Simulation summary

formula  symmetry  case  functional  remark  result  measured
hcp Zn  P63/mmc  (10-10) surface, 9.0 Å film  GGA-PBEsol  doubtful  electronic density of states near the Fermi level (within about 0.4 eV) 0.308 states/eV per atom  -
hexagonal TaNbP2  No. 187  Ti_Ta center, 1 out of 9  GGA-PBEsol  -  electronic density of states near the Fermi level (within about 0.4 eV) 0.295 states/eV per atom  -
TaNb3N4  P-6m2  S substituting for N (next to 6 Nb), 1 in 16  vdW-DF-cx  -  electronic density of states near the Fermi level (within about 0.4 eV) 0.111 states/eV per atom  -
hexagonal Rh3CuPd2  No. 189  -  LDA  -  electronic density of states near the Fermi level (within about 0.4 eV) 1.720 states/eV per atom; spin polarization P close to the Fermi level -4.54 %; largest atomic spin magnetic moment 0.263 Bohr magnetons  -
trigonal NbSi2C3  No. 156  P_C center (next to 1 Nb and 3 Si), 1 out of 12  RPBE  -  electronic density of states near the Fermi level (within about 0.4 eV) 0.317 states/eV per atom  -
S-phase MgCuAl2  -  Li_Cu center, dopant: Li, 12.5%  r²SCAN  -  electronic density of states near the Fermi level (within about 0.4 eV) 0.257 states/eV per atom  -
Ti3W3Sb2  R32  neutral W vacancy, 32-atom cell  GGA-PBEsol  -  electronic density of states near the Fermi level (within about 0.4 eV) 0.688 states/eV per atom  -
orthorhombic Ti2NbN3  No. 47  -  r²SCAN  -  electronic density of states near the Fermi level (within about 0.4 eV) 0.427 states/eV per atom  -
orthorhombic Ti4NbN5  No. 71  O_N center (site 3 of 3), dopant: O, 20%  LDA  -  electronic density of states near the Fermi level (within about 0.4 eV) 0.465 states/eV per atom  -
trigonal TiPdGe  No. 157  -  GGA-PBE  -  electronic density of states near the Fermi level (within about 0.4 eV) 0.663 states/eV per atom  -
A15 Nb3Pb  No. 223  Ga_Pb center, 1 out of 8  r²SCAN  -  electronic density of states near the Fermi level (within about 0.4 eV) 1.082 states/eV per atom  -
tetragonal tricobalt tetrasulfide (Co3S4)  No. 141  Co_S^{0} center, 28 atoms per supercell  r²SCAN  -  electronic density of states near the Fermi level (within about 0.4 eV) 0.551 states/eV per atom; spin polarization P close to the Fermi level -28.12 %; net magnetic moment of the simulation cell (spin only) 8.665 Bohr magnetons; largest atomic spin magnetic moment 2.088 Bohr magnetons  -
La4Ru2MnFeSi4  I-42m  -  GGA-PBEsol  -  electronic density of states near the Fermi level (within about 0.4 eV) 0.805 states/eV per atom; spin polarization P close to the Fermi level -23.58 %; largest atomic spin magnetic moment 2.716 Bohr magnetons  -
B-phase vanadium dioxide(100) surface  -  11.5 Å thin film  GGA-PBEsol  -  electronic density of states near the Fermi level (within about 0.4 eV) 0.400 states/eV per atom; spin polarization P close to the Fermi level 81.57 %; largest atomic spin magnetic moment 1.370 Bohr magnetons  -
hexagonal La2Pd4Ga3Al3  No. 191  -  PW91  -  electronic density of states near the Fermi level (within about 0.4 eV) 0.435 states/eV per atom  -
monoclinic Pt5Cu3Al2  No. 12  -  GGA-PBE  -  electronic density of states near the Fermi level (within about 0.4 eV) 0.489 states/eV per atom  -
titanium aluminum carbide 312 MAX phase  -  B_C center, dopant: B, 25%  GGA-PBE  -  electronic density of states near the Fermi level (within about 0.4 eV) 0.459 states/eV per atom  -
Ag12Sn3Sb  Pmm2  neutral Ag vacancy (site 5 of 8), 32-atom cell  r²SCAN  -  electronic density of states near the Fermi level (within about 0.4 eV) 0.275 states/eV per atom  -
trigonal WTaS3Se  No. 156  -  LDA  -  electronic density of states near the Fermi level (within about 0.4 eV) 0.352 states/eV per atom  -
Co  Fm-3m  -  GGA-PBEsol  -  electronic density of states near the Fermi level (within about 0.4 eV) 1.143 states/eV per atom; spin polarization P close to the Fermi level -60.81 %; largest atomic spin magnetic moment 1.604 Bohr magnetons; intraband plasma frequency ω_p (isotropic average) 7.504 eV; ρ × λ (directional average) 4.460 10⁻¹⁶ Ω m²  Co (P63/mmc): plasma energy = 3.97 eV (Drude fit by eye to infrared optical constants), product of resistivity and mean free path = 12.2 10⁻¹⁶ Ω m² (film, by Fuchs' model, Fuchs-Sondheimer fit of resistivity against thickness); Co (cubic close-packed (fcc), nanocrystalline, Fm-3m): ordered moment = 1.8 μB (film, 21.6 nm, for Co, 300 K, SQUID magnetometry)
trigonal CoAl2  No. 164  Zn_Co center, dopant: Zn, 25%  GGA-PBEsol  -  electronic density of states near the Fermi level (within about 0.4 eV) 0.653 states/eV per atom; spin polarization P close to the Fermi level -34.17 %; net magnetic moment of the simulation cell (spin only) 3.602 Bohr magnetons; largest atomic spin magnetic moment 1.467 Bohr magnetons  -
monoclinic WMoP3As  No. 8  Se_As center, dopant: Se, 25%  r²SCAN+rVV10  -  electronic density of states near the Fermi level (within about 0.4 eV) 0.362 states/eV per atom  -
trigonal Ge7C  No. 156  C_i^{0} center, 32 atoms per supercell  GFN1-xTB (tight binding)  -  electronic density of states near the Fermi level (within about 0.4 eV) 0.167 states/eV per atom  -
trigonal diniobium nitride (Nb2N)  No. 164  vanadium substitutional on Nb, 1 out of 18  RPBE  -  electronic density of states near the Fermi level (within about 0.4 eV) 0.479 states/eV per atom  -